Relaxed structures from a DFT study of interstitial K in InSb (F-43m)

They can include metastable forms and reference structures, such as a clean host or a free molecule. Learned potentials proposed many of the starting structures, and made any amorphous part.

A periodic cell (In27KSb27, charge +1), relaxed in r2SCAN+rVV10:
55
Lattice="9.7811 0 -9.7811 0 9.7811 -9.7811 9.7811 9.7811 0" pbc="T T T"
Sb 14.674 14.664 -17.956
Sb 11.409 11.406 -17.935
Sb 17.933 17.93 -17.935
In 9.783 13.03 -16.307
Sb 11.42 8.134 -14.684
Sb 8.132 11.424 -14.685
Sb 14.669 11.38 -14.667
Sb 11.39 14.668 -14.675
K 14.671 14.681 -14.669
Sb 17.948 14.67 -14.672
Sb 14.669 17.956 -14.677
In 9.783 9.785 -13.116
In 9.784 16.302 -13.037
In 6.66 6.669 -12.901
In 12.913 12.909 -12.905
Sb 11.425 4.874 -11.427
Sb 14.686 8.134 -11.42
Sb 4.88 11.424 -11.431
Sb 17.934 11.409 -11.411
Sb 8.142 14.679 -11.425
Sb 14.672 14.673 -11.388
Sb 11.41 17.93 -11.411
Sb 8.253 8.249 -11.309
Sb 11.326 11.321 -11.327
In 9.783 6.437 -9.781
In 6.447 9.783 -9.779
In 13.116 9.783 -9.783
In 3.257 13.029 -9.782
In 16.307 13.033 -9.783
In 9.782 13.101 -9.78
In 6.532 16.3 -9.781
In 13.034 16.305 -9.779
In 9.783 19.558 -9.782
Sb 11.312 8.246 -8.252
Sb 8.235 11.321 -8.236
Sb 8.137 4.875 -8.138
Sb 4.879 8.136 -8.14
Sb 14.682 11.427 -8.136
Sb 11.422 14.68 -8.139
In 12.905 6.657 -6.666
In 6.65 12.898 -6.646
In 3.264 3.266 -6.516
In 6.521 6.519 -6.518
In 3.254 9.775 -6.527
In 16.308 9.778 -6.529
In 9.78 16.301 -6.527
In 9.783 9.783 -6.449
Sb 4.891 4.897 -4.892
Sb 8.142 8.137 -4.88
Sb 11.426 11.427 -4.88
In 6.518 3.267 -3.264
In 3.265 6.519 -3.26
In 6.531 9.775 -3.251
In 13.035 9.778 -3.256
In 9.778 13.034 -3.257

A periodic cell (In64KSb64, charge +1), relaxed in r2SCAN+rVV10:
129
Lattice="-13.0415 0 13.0415 0 13.0415 13.0415 -13.0415 13.0415 0" pbc="T T T"
In -3.259 3.255 0.003
In -6.513 6.512 0.012
In -9.791 9.789 0.013
In -6.512 3.258 3.26
In -9.78 6.52 3.266
In -3.261 6.51 3.261
In -13.042 9.786 3.262
In -6.523 9.778 3.265
In -9.79 13.038 3.262
In -13.043 16.295 3.26
Sb -4.892 4.889 4.892
Sb -8.151 8.148 4.893
Sb -11.41 11.407 4.893
Sb -14.672 14.666 4.888
In -6.512 0.011 6.51
In -9.781 3.263 6.522
In -3.261 3.258 6.512
In -13.038 6.521 6.523
In -6.522 6.518 6.521
In -0.011 6.509 6.511
In -16.291 9.788 6.512
In -9.781 9.778 6.522
In -3.265 9.777 6.522
In -13.042 13.037 6.514
In -6.523 13.034 6.523
In -9.79 16.288 6.514
Sb -4.893 8.148 8.15
Sb -14.664 11.407 8.148
Sb -17.934 14.678 8.146
Sb -11.409 14.66 8.146
Sb -14.68 17.931 8.145
Sb -8.152 4.89 8.15
Sb -11.409 8.148 8.152
Sb -8.152 11.406 8.152
In -9.792 0.011 9.79
In -13.043 3.258 9.79
In -6.524 3.261 9.778
In -16.292 6.511 9.791
In -9.782 6.518 9.781
In -3.265 6.519 9.779
In -13.038 9.778 9.781
In -6.522 9.777 9.781
In -0.012 9.788 9.79
In -9.781 13.033 9.781
In -3.262 13.037 9.789
In -16.27 13.073 9.751
In -13.073 16.269 9.75
In -6.512 16.288 9.791
In -19.416 9.932 9.928
In -9.927 19.418 9.929
Sb -11.41 4.889 11.41
Sb -14.663 8.145 11.41
Sb -8.151 8.147 11.409
Sb -11.408 11.404 11.41
Sb -4.892 11.405 11.41
Sb -21.197 14.678 11.41
Sb -14.67 14.671 11.422
Sb -8.146 14.659 11.409
Sb -17.936 17.931 11.405
Sb -14.68 21.194 11.409
Sb -17.825 11.518 11.519
Sb -11.517 17.825 11.517
In -9.791 3.257 13.042
In -13.042 6.509 13.042
In -6.522 6.518 13.036
In -9.78 9.776 13.038
In -3.26 9.786 13.041
In -13.035 13.032 13.035
In -6.513 13.036 13.041
In -0.003 13.039 13.043
In -16.31 16.306 13.034
In -16.271 9.749 13.074
In -19.593 13.073 13.075
In -9.749 16.269 13.073
In -13.074 19.59 13.074
Sb -14.671 4.883 14.673
Sb -17.934 8.145 14.681
Sb -11.41 8.144 14.663
Sb -21.197 11.408 14.681
Sb -14.672 11.419 14.671
Sb -8.147 11.406 14.664
Sb -24.455 14.666 14.671
Sb -17.921 14.671 14.673
Sb -11.422 14.671 14.67
Sb -4.888 14.667 14.672
Sb -21.198 17.931 14.663
Sb -14.672 17.917 14.672
Sb -8.146 17.933 14.68
Sb -17.934 21.193 14.662
Sb -11.41 21.195 14.68
Sb -14.672 24.451 14.672
In -9.791 6.509 16.291
In -13.075 9.748 16.269
In -6.512 9.786 16.291
In -16.31 13.032 16.309
In -3.259 13.039 16.3
In -9.752 13.072 16.268
In -19.594 16.268 16.271
In -13.034 16.307 16.31
In -16.271 19.589 16.271
Sb -11.519 11.517 17.824
Sb -17.827 17.823 17.827
Sb -14.68 8.145 17.933
Sb -17.936 11.405 17.936
Sb -21.198 14.66 17.935
Sb -14.673 14.67 17.921
Sb -8.148 14.678 17.933
Sb -24.454 17.926 17.931
Sb -11.408 17.934 17.937
Sb -21.193 21.19 17.9
Sb -14.664 21.194 17.934
Sb -17.931 24.451 17.93
In -9.929 9.928 19.413
In -19.418 19.413 19.42
In -13.075 13.072 19.592
In -16.271 16.268 19.594
Sb -14.68 11.407 21.196
Sb -17.935 14.66 21.198
Sb -11.411 14.678 21.196
Sb -21.194 17.899 21.195
Sb -14.664 17.933 21.198
Sb -24.486 21.191 21.191
K -21.193 21.196 21.193
Sb -17.901 21.192 21.194
Sb -21.194 24.487 21.191
Sb -14.673 14.667 24.455
Sb -17.931 17.928 24.456
Sb -21.191 21.194 24.485
Sb -24.455 24.452 24.454

A periodic cell (In27KSb27, charge +1), relaxed in r2SCAN+rVV10 with forces of up to 0.12 eV/Å left:
55
Lattice="9.7811 0 -9.7811 0 9.7811 -9.7811 9.7811 9.7811 0" pbc="T T T"
Sb 11.434 11.451 -17.984
Sb 14.691 14.694 -17.963
Sb 17.973 17.989 -17.961
In 6.556 9.805 -16.308
Sb 11.343 8.067 -14.812
Sb 14.79 11.535 -14.804
Sb 8.19 11.451 -14.712
Sb 11.444 14.713 -14.721
Sb 17.979 14.688 -14.671
Sb 14.714 17.957 -14.691
In 6.57 6.56 -13.067
In 9.766 9.808 -13.071
K 13.094 9.79 -13.065
In 13.086 13.147 -13.068
Sb 17.977 11.442 -11.451
Sb 8.197 14.683 -11.478
Sb 11.448 4.898 -11.433
Sb 14.831 8.054 -11.352
Sb 8.194 8.168 -11.424
Sb 4.929 11.425 -11.441
Sb 14.736 14.716 -11.429
Sb 11.446 17.956 -11.448
Sb 11.378 11.524 -11.342
In 6.579 3.289 -9.813
In 9.836 6.539 -9.808
In 3.301 6.557 -9.828
In 6.55 9.793 -9.821
In 13.117 9.797 -9.743
In 9.746 13.128 -9.738
In 6.659 16.231 -9.73
Sb 8.196 4.923 -8.186
Sb 4.936 8.164 -8.193
Sb 11.454 8.169 -8.177
Sb 8.192 11.399 -8.184
Sb 14.741 11.453 -8.167
Sb 11.485 14.686 -8.191
In 9.822 3.293 -6.559
In 6.563 6.543 -6.558
In 3.287 9.804 -6.623
In 6.646 13.136 -6.628
In 9.74 16.228 -6.644
In 3.312 3.275 -6.543
In 13.091 6.561 -6.543
In 9.849 9.808 -6.545
Sb 4.952 4.899 -4.933
Sb 8.211 8.166 -4.949
Sb 11.468 11.433 -4.92
In 3.301 0.017 -3.285
In 0.062 3.267 -3.289
In 6.55 3.26 -3.289
In 3.302 6.475 -3.301
In 9.829 6.552 -3.3
In 6.621 9.797 -3.317
In 0.043 0.028 -0.05
In 3.307 3.273 -0.039

A periodic cell (In27KSb27, charge +1), relaxed in HSE06:
55
Lattice="9.7811 0 -9.7811 0 9.7811 -9.7811 9.7811 9.7811 0" pbc="T T T"
Sb 14.671 14.667 -17.965
Sb 11.41 11.404 -17.935
Sb 17.933 17.93 -17.936
In 9.78 13.028 -16.309
Sb 11.415 8.138 -14.68
Sb 8.138 11.419 -14.681
Sb 14.67 11.374 -14.669
Sb 11.381 14.669 -14.676
K 14.672 14.681 -14.67
Sb 17.961 14.671 -14.671
Sb 14.669 17.964 -14.676
In 9.783 9.785 -13.103
In 13.042 6.522 -13.04
In 9.778 16.305 -13.033
In 6.659 6.668 -12.903
In 12.915 12.915 -12.91
Sb 11.422 4.877 -11.423
Sb 14.68 8.138 -11.417
Sb 4.883 11.419 -11.426
Sb 17.933 11.405 -11.41
Sb 8.145 14.672 -11.421
Sb 14.673 14.673 -11.379
Sb 11.409 17.93 -11.411
Sb 8.246 8.24 -11.317
Sb 11.336 11.329 -11.336
In 6.528 3.249 -9.778
In 9.783 6.447 -9.781
In 3.25 6.525 -9.775
In 6.459 9.784 -9.78
In 13.103 9.783 -9.782
In 3.254 13.028 -9.785
In 9.781 13.089 -9.78
In 6.533 16.303 -9.786
In 9.782 19.558 -9.781
Sb 11.32 8.236 -8.245
Sb 8.224 11.329 -8.226
Sb 8.142 4.877 -8.142
Sb 4.883 8.139 -8.145
Sb 14.678 11.421 -8.14
Sb 11.418 14.673 -8.143
In 12.906 6.659 -6.663
In 6.648 12.909 -6.644
In 6.529 0.002 -6.531
In 3.265 3.265 -6.517
In 6.523 6.521 -6.521
In 3.252 9.771 -6.528
In 9.783 9.783 -6.462
In 9.785 16.305 -6.531
Sb 4.891 4.897 -4.89
Sb 8.146 8.14 -4.884
Sb 11.422 11.421 -4.884
In 3.251 0.002 -3.254
In 0.002 3.25 -3.253
In 6.519 3.264 -3.264
In 6.531 9.77 -3.251

A periodic cell (In27KSb27, net moment 1 μB), relaxed in HSE06:
55
Lattice="9.7811 0 -9.7811 0 9.7811 -9.7811 9.7811 9.7811 0" pbc="T T T"
Sb 14.68 14.675 -17.959
Sb 11.414 11.408 -17.931
Sb 17.934 17.931 -17.938
In 9.783 13.032 -16.303
Sb 11.42 8.141 -14.681
Sb 8.143 11.42 -14.679
Sb 14.676 11.382 -14.664
Sb 11.386 14.677 -14.666
K 14.672 14.682 -14.672
Sb 17.962 14.673 -14.676
Sb 14.669 17.97 -14.677
In 9.782 9.781 -13.102
In 6.662 6.673 -12.901
In 12.903 12.903 -12.917
Sb 11.426 4.874 -11.421
Sb 14.682 8.14 -11.415
Sb 4.885 11.419 -11.421
Sb 17.931 11.407 -11.412
Sb 8.148 14.67 -11.416
Sb 14.669 14.676 -11.38
Sb 11.407 17.932 -11.411
Sb 8.256 8.247 -11.306
Sb 11.335 11.325 -11.326
In 9.784 6.444 -9.781
In 6.459 9.779 -9.78
In 13.1 9.782 -9.784
In 3.26 13.031 -9.781
In 16.302 13.033 -9.784
In 9.779 13.079 -9.781
In 13.028 16.304 -9.777
Sb 11.319 8.246 -8.245
Sb 8.236 11.324 -8.228
Sb 8.143 4.875 -8.138
Sb 4.881 8.141 -8.14
Sb 14.68 11.422 -8.139
Sb 11.419 14.672 -8.143
In 12.894 6.652 -6.673
In 6.641 12.897 -6.659
In 3.264 3.264 -6.517
In 6.523 6.52 -6.523
In 3.255 9.775 -6.524
In 9.78 9.781 -6.464
In 16.309 9.782 -6.532
In 9.784 16.302 -6.533
Sb 4.896 4.898 -4.887
Sb 8.148 8.142 -4.881
Sb 11.423 11.422 -4.883
In 6.519 3.26 -3.263
In 3.259 6.52 -3.26
In 9.771 6.518 -3.254
In 6.524 9.768 -3.257
In 13.031 9.782 -3.256
In 9.778 13.033 -3.261
In 6.529 6.516 -0.012
In 9.781 9.781 -0.002

A periodic cell (In27KSb27, charge +1), relaxed in DD-RSH-CAM:
55
Lattice="9.7811 0 -9.7811 0 9.7811 -9.7811 9.7811 9.7811 0" pbc="T T T"
Sb 14.674 14.664 -17.956
Sb 11.409 11.406 -17.935
Sb 17.933 17.93 -17.935
In 9.783 13.03 -16.307
Sb 11.42 8.134 -14.684
Sb 8.132 11.424 -14.685
Sb 14.669 11.38 -14.667
Sb 11.39 14.668 -14.675
K 14.671 14.681 -14.669
Sb 17.948 14.67 -14.672
Sb 14.669 17.956 -14.677
In 9.783 9.785 -13.116
In 9.784 16.302 -13.037
In 6.66 6.669 -12.901
In 12.913 12.909 -12.905
Sb 11.425 4.874 -11.427
Sb 14.686 8.134 -11.42
Sb 4.88 11.424 -11.431
Sb 17.934 11.409 -11.411
Sb 8.142 14.679 -11.425
Sb 14.672 14.673 -11.388
Sb 11.41 17.93 -11.411
Sb 8.253 8.249 -11.309
Sb 11.326 11.321 -11.327
In 9.783 6.437 -9.781
In 6.447 9.783 -9.779
In 13.116 9.783 -9.783
In 3.257 13.029 -9.782
In 16.307 13.033 -9.783
In 9.782 13.101 -9.78
In 6.532 16.3 -9.781
In 13.034 16.305 -9.779
In 9.783 19.558 -9.782
Sb 11.312 8.246 -8.252
Sb 8.235 11.321 -8.236
Sb 8.137 4.875 -8.138
Sb 4.879 8.136 -8.14
Sb 14.682 11.427 -8.136
Sb 11.422 14.68 -8.139
In 12.905 6.657 -6.666
In 6.65 12.898 -6.646
In 3.264 3.266 -6.516
In 6.521 6.519 -6.518
In 3.254 9.775 -6.527
In 16.308 9.778 -6.529
In 9.78 16.301 -6.527
In 9.783 9.783 -6.449
Sb 4.891 4.897 -4.892
Sb 8.142 8.137 -4.88
Sb 11.426 11.427 -4.88
In 6.518 3.267 -3.264
In 3.265 6.519 -3.26
In 6.531 9.775 -3.251
In 13.035 9.778 -3.256
In 9.778 13.034 -3.257

A periodic cell (In27KSb27, net moment 1 μB), relaxed in DD-RSH-CAM:
55
Lattice="9.7811 0 -9.7811 0 9.7811 -9.7811 9.7811 9.7811 0" pbc="T T T"
Sb 14.679 14.672 -17.952
Sb 11.413 11.408 -17.932
Sb 17.935 17.932 -17.935
In 9.784 13.031 -16.305
Sb 11.422 8.138 -14.684
Sb 8.139 11.425 -14.682
Sb 14.674 11.387 -14.665
Sb 11.394 14.675 -14.668
K 14.672 14.682 -14.671
Sb 17.952 14.675 -14.673
Sb 14.67 17.961 -14.676
In 9.78 9.78 -13.114
In 9.777 16.298 -13.037
In 6.663 6.675 -12.899
In 12.905 12.903 -12.914
Sb 11.429 4.871 -11.425
Sb 14.687 8.138 -11.418
Sb 4.882 11.424 -11.426
Sb 17.933 11.409 -11.41
Sb 8.146 14.676 -11.419
Sb 14.671 14.678 -11.389
Sb 11.409 17.932 -11.41
Sb 8.265 8.257 -11.298
Sb 11.329 11.321 -11.324
In 9.782 6.433 -9.784
In 6.448 9.777 -9.783
In 13.109 9.782 -9.784
In 3.26 13.03 -9.78
In 16.3 13.034 -9.788
In 9.78 13.089 -9.78
In 6.528 16.296 -9.786
In 13.031 16.302 -9.781
Sb 11.312 8.251 -8.252
Sb 8.237 11.319 -8.233
Sb 8.14 4.872 -8.136
Sb 4.879 8.138 -8.136
Sb 14.686 11.427 -8.135
Sb 11.424 14.678 -8.139
In 12.896 6.653 -6.673
In 6.643 12.897 -6.655
In 3.265 3.264 -6.517
In 6.521 6.515 -6.523
In 3.253 9.775 -6.526
In 9.78 9.782 -6.454
In 16.307 9.777 -6.53
In 9.779 16.299 -6.53
Sb 4.895 4.9 -4.887
Sb 8.145 8.139 -4.877
Sb 11.428 11.427 -4.877
In 6.516 3.261 -3.266
In 3.26 6.518 -3.262
In 6.524 9.773 -3.257
In 13.034 9.776 -3.259
In 9.773 13.034 -3.262
In 9.78 9.778 -0.003
